Calculations on the indium aluminum antimonide InAl2Sb3 in #1 (+4.5% axial strain in the [001] direction) with r2SCAN+D3(BJ)-ATM yield a CBM effective mass of 0.16 m₀. Calculations on LiNbO3-type TiMgO3 with SCAN (remark: doubtful: it includes the strain energy of another functional's geometry) yield an E_form of -3.3 eV atom⁻¹. In the lab, TiMgO3 (R-3) shows a formation enthalpy of -1570 kJ/mol (298 K, Kubaschewski's thermochemical tables). Calculations on Ni3Pd3GeSi2 in #174 (-3% (0001) biaxial strain) with WC yield a near-Fermi-level density of states (DOS, window half-width ≈ 0.2 eV) of 0.280 states/eV per atom and an average in-plane stress (tensile positive) of -5.961 GPa. With PET-OMAD-S (machine-learned potential), we obtain for Ti2TaRu3 in P4/mmm a lowest optical-branch frequency at the BZ center (negative for an imaginary mode) of 93.57 cm-1. With r²SCAN, we obtain for NaLi5Sb2 in P3m1 a computed E_g of 1.0 eV. With SevenNet-l3i5 (machine-learned potential), we obtain for Pb2NbSnO6 in P4/mmm an E_form of -1.6 eV atom⁻¹. Calculations on the strontium hafnium zirconium oxide Sr2HfZrO6 in #87 with LDA+U yield a computed lowest direct band-gap energy E_dir of 3.716 eV. Calculations on CsCl-type CsBr with r²SCAN yield a temperature of fusion (T_fus) of 735.9 K. In experiments on it, the melting point is 636 °C (approximate). With LDA, we obtain for rhombohedral InSe (-1% axial strain in the [0001] direction) an elastic strain energy of 0.478 meV/atom and a uniaxial stress σ (positive in tension) of -0.360 GPa. With TPSS, we obtain for cubic perovskite TiPbO3 a directionally averaged hole effective mass (harmonic mean) of 0.426 m₀. With CHGNet 0.3.0 (machine-learned potential), we obtain for CuH in P63mc (+1% biaxial strain in the (10-10) plane) an average volume per atom of 8 Å^3/atom. When unstrained CuH (P63mc) is measured, the volume is 8.36 Å³/atom (diffraction). With MACE-MPA-0 (machine-learned potential), we obtain for the Mn-Ru-Pd compound Mn6RuPd in #187 (+0.75% (0001) biaxial strain) an elastic strain energy of 1.022 meV/atom and an average in-plane stress (tensile positive) of 1.692 GPa. With PBEsol, we obtain for ordered W0.75Mo0.25O3 in #75 (+2% axial strain in the [001] direction) a lattice parameter along the a axis of 5.222 Å, a length of lattice vector c of 8.040 Å, a mass per unit volume of 6.358 g cm⁻³, a mean NN distance of 1.822 Å, a distance from oxygen to the closest atom in its first coordination shell of 1.727 Å and a longest O–neighbour distance in the first coordination sphere of 1.902 Å. With LDA, we obtain for the hafnium zirconium aluminum nitride HfZrAlN3 in #156 (cell parameters taken from HfZrCrN3) a near-Fermi-level density of states (DOS, window half-width ≈ 0.4 eV) of 0.192 states/eV per atom. With PBEsol, we obtain for Cs2GeCl3I3 in #160 (+1.5% axial strain in the [0001] direction) a lattice parameter along the a axis of 7.811 Å, a length of lattice vector c of 18.89 Å, a mass per unit volume of 4.121 g cm⁻³, a mean NN distance of 2.786 Å, a distance from germanium to the closest atom in its first coordination shell of 2.312 Å and a longest Ge–neighbour distance in the first coordination sphere of 2.312 Å. Calculations on SnGe2SiO8 in #47 with PBE0@PBE yield a computed lowest direct band-gap energy E_dir of 3.901 eV. With PET-OMat-S (machine-learned potential), we obtain for Cu2AuAsS4 in #111 a lowest optical-branch frequency at the BZ center (negative for an imaginary mode) of 30.93 cm-1. Calculations on wurtzite GaN (+1.5% (0001) biaxial strain) with r2SCAN+D3(BJ)-ATM yield a lowest optical-branch frequency at the BZ center (negative for an imaginary mode) of 144.0 cm-1, an average ε_∞ of 5.492 and a long-wavelength index of refraction (isotropic average) of 2.344. Experimentally, unstrained GaN (hexagonal, P63mc) has a refractive index of 2.4. Experimentally, unstrained GaN (wurtzite, P63mc) has an electronic permittivity of 5.47 (300 K). With PET-OMat-S (machine-learned potential), we obtain for WHf2SiO8 in #160 (remark: without LO-TO splitting) a top zone-centre optical mode of 1096 cm-1. Calculations on Tc2Al in I4/mmm (-2.25% uniaxial strain along [001], other dimensions held) with PBEsol yield a computed E_g of 0.0 eV. With r2SCAN+rVV10, we obtain for MgZnO2 in Cm (+2% biaxial strain in the (100) plane) a computed E_g of 2.5 eV. When Mg0.5Zn0.5O (alloy) is measured, the band gap is 4.5 eV (film, metastable solid solution). Calculations on the indium chromium vanadium oxide InCrV2O8 in #12 (-1% (001) biaxial strain) with PET-OMat-S (machine-learned potential) yield an average volume per atom of 13 Å^3/atom. Calculations on Bi2SbS3 in #164 with PET-OMat-S (machine-learned potential) yield a lowest optical-branch frequency at the BZ center (negative for an imaginary mode) of 26.53 cm-1. Calculations on ordered Sn0.2Si0.8C in #160 (-1% (0001) biaxial strain) with PBE yield a computed E_g of 0.9 eV.